{"formula": "Bi2Te3", "sg": "R-3m", "case": "atomically thin sheet, 1-layer-thick film", "experimental value": "Bi2Te3 (R-3m): ionisation energy = 5.3 eV (photoemission threshold)", "xc": "r²SCAN+rVV10", "ionization energy [eV]": 5.60}
{"formula": "BGaAlP3(0 1 0) surface", "sg": "Imm2", "case": "t_film = 3.6 Å", "xc": "DFT (r2SCAN)", "ionization energy [eV]": 5.41}
{"formula": "bronze-phase TiO2(0 0 1) surface", "case": "t_film = 12.7 Å", "experimental value": "TiO2 (P42/mnm): ionisation energy = 7.36 eV (single crystal, (001) face, photoelectron spectroscopy)", "xc": "DFT (LDA)", "remark": "doubtful: the k-points may have missed a band edge, or a crossing of bands", "ionization energy [eV]": 7.04}
{"formula": "TiPt2S2Se4", "case": "sheet", "xc": "DFT (r2SCAN)", "remark": "doubtful", "ionization energy [eV]": 5.80}
{"formula": "geikielite (MgTiO3)", "sg": "R-3", "case": "(11-20) surface, 5.1 Å film", "xc": "DFT-PBEsol", "ionization energy [eV]": 6.66}
{"formula": "zinc-blende CdS", "sg": "F-43m", "case": "(110) surface, 8.2 Å film", "experimental value": "CdS (phase not stated): ionisation energy = 6.7 eV (single crystal, (110) face, 1x1 surface)", "xc": "DFT-PBEsol", "ionization energy [eV]": 6.00}
{"formula": "AlSb(1 1 0) surface", "sg": "F-43m", "case": "t_film = 8.7 Å", "experimental value": "ionisation energy = 5.22 eV ((110) face)", "xc": "DFT-PBEsol", "ionization energy [eV]": 4.89}
{"formula": "InGa2P3(1 1 0) surface", "sg": "Cmc21", "case": "t_film = 3.9 Å", "xc": "PBEsol+D3", "ionization energy [eV]": 5.61}